First-principles data

At the r2SCAN level, rhombohedral Co4GeSi3 (No. 146) (-1.5% biaxial strain in the (0001) plane) shows a theoretical band gap of 0.00 eV.

At the r2SCAN+rVV10 level, BaSrHf2O6 (P4/mmm) (+3% biaxial strain in the (001) plane, other dimensions held) shows a theoretical band gap of 4.00 eV.

At the optB88-vdW level, monoclinic SnGeSb4Se8 (No. 8) (+1.5% biaxial strain in the (010) plane) shows a theoretical band gap of 0.00 eV.

According to PBEsol, η-AuSn4 (No. 68) (+1.5% biaxial strain in the (010) plane, other dimensions held) has a theoretical band gap of 0.00 eV.

According to HSE06@PBE, Ge4OS3 (Pm) (-1.6% uniaxial strain along [010]) has a theoretical band gap of 1.43 eV.

At the HSE06@PBE level, antiperovskite Ca3NBi shows a theoretical band gap of 1.32 eV.

At the LDA (VWN) level, a two-dimensional crystal of SnGeSe4 shows a theoretical band gap of 0.17 eV.

At the PBE level, zinc-blende BP (F-43m) shows a theoretical band gap of 1.25 eV. In the lab, BP (F-43m) shows a band gap of 2.0 eV (adamantine, 300 K).

At the PW91 level, trigonal Cu2SSe (No. 156) (-2.25% biaxial strain in the (0001) plane) shows a theoretical band gap of 0.00 eV.

According to HSE06@PBE, a two-dimensional crystal of WMoO6 (+1.5% biaxial strain in its plane) has a theoretical band gap of 3.34 eV.

At the r2SCAN level, AgAl (P3m1) shows a theoretical band gap of 0.00 eV.

At the PBE level, orthorhombic Hf2SnGeO8 (No. 71) (+1% biaxial strain in the (100) plane) shows a theoretical band gap of 2.02 eV.

At the SCAN level, trigonal Al2GaN3 (No. 156) shows a theoretical band gap of 3.55 eV. In the lab, Al2GaN3 (alloy, P63mc) shows a band gap of 4.87 eV (film, optical transmittance and reflectance).

According to PBEsol, CdTiSb2 (P3m1) (on the lattice of CdZrSb2) has a theoretical band gap of 0.00 eV.

At the HSEsol level, tetragonal HfTiO4 (No. 115) shows a theoretical band gap of 3.91 eV. Experiment gives HfTiO4 (orthorhombic, Pbcn) an optical gap of 3.42 eV (nanostructure, nanocrystalline sputtered film, allowed indirect transition, optical transmission).

At the HSE06@PBE level, HfSiO4 (I41/amd) shows a theoretical band gap of 7.48 eV. As measured, HfSiO4 (amorphous) has a band gap of 6.0 eV.

According to LDA, trigonal YInGa2O6 (No. 164) has a theoretical band gap of 1.86 eV.

According to r2SCAN+rVV10, tetragonal ZnAl2GeO6 (No. 87) has a theoretical band gap of 1.50 eV.

According to PBEsol, InAlO3 (R3c) has a theoretical band gap of 2.20 eV.

At the PBEsol level, hexagonal Pd2Ge (No. 189) (+3% biaxial strain in the (0001) plane) shows a theoretical band gap of 0.00 eV.

According to LDA, orthorhombic HgCdSSe (No. 25) has a theoretical band gap of 0.00 eV.

At the AM05 level, GeSi3 (P3m1) shows a theoretical band gap of 0.34 eV.

According to r2SCAN, orthorhombic SnTeO4 (No. 65) has a theoretical band gap of 0.75 eV.

At the PBE level, chalcopyrite CuAlTe2 shows a theoretical band gap of 1.15 eV. When it is measured, the band gap is 2.06 eV.

At the LDA level, tetragonal InGaAl2N4 (No. 82) (-2.4% uniaxial strain along [100]) shows a theoretical band gap of 2.22 eV.

At the PBE level, a two-dimensional crystal of ZrPtSe4 shows a theoretical band gap of 0.25 eV.

At the PBEsol level, hexagonal LiInO2 (No. 187) shows a theoretical band gap of 0.59 eV. Measurements on LiInO2 (I41/amd) find an optical gap of 4.0 eV (from a Tauc plot, at an unstated temperature, by diffuse reflectance, on a powder).

At the PBEsol level, cubic Pb2HfTiO6 (No. 225) (+1.2% uniaxial strain along [110]) shows a theoretical band gap of 2.35 eV.

At the LDA level, W5Ni (Cmmm) (at 7.5 GPa) shows a theoretical band gap of 0.00 eV.

According to revTPSS, Co3NiGeSi3 (Pm) has a theoretical band gap of 0.00 eV.

According to HSE06@PBE, Al2B2N3P (Pmm2) (at 2 GPa) has a theoretical band gap of 2.18 eV.

At the LDA level, NiAs-type MoN (P63/mmc) (+0.5% uniaxial strain along [0001]) shows a theoretical band gap of 0.00 eV. As measured, unstrained MoN (hexagonal, ordered, P63mc) has a band gap of 0 eV (a metal, no gap).